DFT results

[DFT (r2SCAN)] Sc₃PdCu₂Al₃ intermetallic [P6̄2m, hexagonal]: formation energy from the elements = -0.61 eV per atom
[r2SCAN+U] actinium nickel osmium oxide Ac₂NiOsO₈ [P1̄, triclinic]: formation energy from the elements = -2.22 eV per atom
[DFT (r2SCAN)] Mn₂VAl intermetallic [P4/mmm, tetragonal]: formation energy from the elements = -0.31 eV per atom
[DFT (r2SCAN)] YCrOSe₂ [C2/m, monoclinic]: formation energy from the elements = -2.09 eV per atom
[DFT (r2SCAN)] lanthanum silver silicide La₅AgSi₃ [P6̄2m, hexagonal]: formation energy from the elements = -0.56 eV per atom
[r2SCAN+U] BaPr2CuO5 [P4/mbm]: formation energy from the elements = -2.90 eV per atom
[DFT (r2SCAN)] HfZrMnRh intermetallic [F4̄3m, cubic]: formation energy from the elements = -0.42 eV per atom
[DFT (r2SCAN)] Na2TlNpS4 [P2/m]: formation energy from the elements = -1.30 eV per atom
[DFT (r2SCAN)] Ca₃Zn₁₁ intermetallic [Immm, orthorhombic]: formation energy from the elements = -0.27 eV per atom
[r2SCAN+rVV10] wurtzite GaSb [P63mc]: formation energy from the elements = -0.20 eV per atom; vs experimental value: GaSb (F-43m): formation enthalpy -41.9 kJ/mol
[r2SCAN+rVV10] Cs₃NpO₂Cl₄ [C2/c, monoclinic]: formation energy from the elements = -2.60 eV per atom; vs experimental value: Cs3NpO2Cl4 (phase not stated): formation enthalpy -2449.1 kJ/mol (298.15 K)
[r2SCAN+U] Fe₂AlO₂(BO₃) [Pbam, orthorhombic]: formation energy from the elements = -2.36 eV per atom
[DFT (r2SCAN)] niobium vanadium cobalt nitride Nb₂V₄Co₃N₃ [C2/c, monoclinic]: formation energy from the elements = -0.73 eV per atom
[r2SCAN+rVV10] C5H5N5O2 [P-1]: formation energy from the elements = 0.04 eV per atom
[r2SCAN+rVV10] C₄H₁₄O₆P₂Sn [P2₁/c, monoclinic]: formation energy from the elements = -0.76 eV per atom
[r2SCAN+rVV10] ScTeBr [Pmmn]: formation energy from the elements = -1.65 eV per atom
[DFT (r2SCAN)] NbPd₈Cu₂ intermetallic [C2/m, monoclinic]: formation energy from the elements = -0.24 eV per atom
[DFT (r2SCAN)] ordered Ni₃As₀.₅P₀.₅ [Amm2, orthorhombic]: formation energy from the elements = -0.24 eV per atom
[DFT (r2SCAN)] BaFe₂Ga₃ intermetallic [Cmcm, orthorhombic]: formation energy from the elements = -0.26 eV per atom
[DFT (r2SCAN)] VPd₈Cu₂ intermetallic [C2/m, monoclinic]: formation energy from the elements = -0.15 eV per atom
[r2SCAN+rVV10] C11H11NO3S [P-1]: formation energy from the elements = -0.29 eV per atom
[DFT (r2SCAN)] calcium tantalum germanide CaTaGe₃ [P6₃/mmc, hexagonal]: formation energy from the elements = -0.39 eV per atom
[r2SCAN+rVV10] Sr₂CaBi₂ intermetallic [P3̄m1, trigonal]: formation energy from the elements = -1.04 eV per atom
[DFT (r2SCAN)] NbV₂Pd₈ intermetallic [C2/m, monoclinic]: formation energy from the elements = -0.32 eV per atom
[DFT (r2SCAN)] CaSn(PO4)2 [C2/c]: formation energy from the elements = -2.55 eV per atom
[r2SCAN+rVV10] IrHBr₄ [C2/c, monoclinic]: formation energy from the elements = -0.29 eV per atom
[DFT (r2SCAN)] Hf₃Rh₂IrGa₃ intermetallic [P6̄2m, hexagonal]: formation energy from the elements = -0.87 eV per atom
[DFT (r2SCAN)] Co₃Pd intermetallic [P6₃/mmc, hexagonal]: formation energy from the elements = 0.01 eV per atom
[r2SCAN+U] LiMoSb2O8 [Cmmm]: formation energy from the elements = -1.80 eV per atom
[DFT (r2SCAN)] TiMn₄Co₁₀Ga₅ intermetallic [R3̄m, rhombohedral]: formation energy from the elements = -0.28 eV per atom
[r2SCAN+rVV10] Na3PtSb2 [Immm]: formation energy from the elements = -0.53 eV per atom
[r2SCAN+rVV10] C₁₂H₁₀CoN₆O₆ [P2₁/c, monoclinic]: formation energy from the elements = -0.35 eV per atom